{"formula": "delafossite CuGaO2", "sg": "R-3m", "case": "(11-20) surface, 8.9 Å film", "xc": "optB88-vdW", "calculated lowest direct bandgap [eV]": 0.584, "observed": "CuGaO2 (Pna21): optical gap = 1.47 eV (at an unstated temperature, by diffuse reflectance, on a powder)"}
{"formula": "ordered Sn0.5Ge0.5(10-10)", "sg": "P-3m1", "case": "3.7-Å-thick slab passivated with hydrogen", "xc": "PBEsol", "electron affinity [eV]": 4.08}
{"formula": "AgO4I", "sg": "I-42m", "case": "(110) surface, 11.1 Å film", "xc": "PET-OMat-S+D3(BJ) (machine-learned potential)", "surface formation energy [J/m^2]": 0.29}
{"formula": "MgPbO3(11-20)", "sg": "R3c", "case": "5.4 Å thick film", "xc": "MACE-MPA-0+D3(BJ) (machine-learned potential)", "surface formation energy [J/m^2]": 1.32}